First-principles data

formula & symmetry & case & theory & atomic volume [A^3/atom] & experiment \\
\hline
In$_{4}$Sn$_{3}$O$_{12}$ & P-1 & - & r2SCAN+rVV10 & 12.1 & - \\
Ta$_{2}$Be & I4/mcm & - & r²SCAN & 14.7 & - \\
Zr3Bi & P63/mmc & no spin & r²SCAN & 23.0 & - \\
Ag2GeS3 & Cmc21 & - & r2SCAN+rVV10 & 21.9 & volume = 22.06 Å³/atom (diffraction) \\
TiV$_{3}$ & P4/nmm & without spin polarization & r²SCAN & 14.2 & - \\
Ba3HfTa4O15 & Pc & - & r2SCANh & 14.0 & - \\
GeAsSe & Pnna & - & r2SCAN+rVV10 & 25.7 & volume = 24.94 Å³/atom (diffraction) \\
TaIrBe & Pnma & - & r²SCAN & 13.3 & - \\
Ti$_{4}$MoC$_{5}$ & P6$_{3}$/mmc & - & r²SCAN & 10.1 & - \\
Sr$_{4}$HfO$_{6}$ & R-3c & - & r²SCAN & 15.7 & - \\
AgZn$_{3}$ & P-6m2 & - & r²SCAN & 15.0 & - \\
Co$_{2}$CrAl & Fm-3m & - & r²SCAN & 11.4 & - \\
Mg$_{5}$SeS$_{4}$ & C2/m & - & r²SCAN & 18.2 & - \\
Sc2Se2S & C2/m & - & r²SCAN & 23.2 & - \\
CoPd$_{4}$ & I4/mmm & - & r²SCAN & 14.2 & - \\
K$_{2}$GeTeO$_{6}$ & R3 & - & r²SCAN & 14.2 & - \\
CsS3Br2 & P-1 & - & r2SCAN+rVV10 & 32.8 & - \\
Cu$_{2}$ZnSiSe$_{3}$S & Cm & - & r²SCAN & 20.3 & - \\
Na$_{3}$TlF$_{6}$ & P2$_{1}$/c & - & r²SCAN & 13.9 & - \\
CrNi$_{4}$ & I4/m & - & revTPSS & 10.4 & - \\
Zr4AsTe5 & C2/m & - & r2SCAN+rVV10 & 27.4 & - \\
Ta6W3Mo & P21/m & - & r²SCAN & 17.0 & - \\
Zn$_{2}$SnSe$_{4}$ & I-42m & - & r²SCAN & 25.8 & - \\
NaAgF$_{2}$ & R-3m & - & r²SCAN & 13.3 & - \\
FeAlTiO$_{5}$ & C2/m & - & r2SCAN+U & 10.9 & - \\
Li$_{6}$OsN$_{4}$ & P4$_{2}$/nmc & - & GGA-PBEsol & 9.6 & - \\
pyrochlore Y$_{2}$V$_{2}$O$_{7}$ & - & - & r2SCAN+U & 11.4 & - \\
K3AuGe4 & Pmmn & - & r²SCAN & 30.3 & volume = 30.13 Å³/atom (diffraction) \\
L21 Fe$_{2}$TiSi & - & - & r²SCAN & 11.2 & - \\
SrB$_{4}$S$_{7}$ & Pmn2$_{1}$ & - & HSE & 16.0 & - \\
Cu$_{2}$HgGeSeS$_{3}$ & Cm & - & r²SCAN & 20.7 & - \\
Ca$_{2}$Fe$_{7}$O$_{11}$ & C2/m & - & r²SCAN & 10.5 & - \\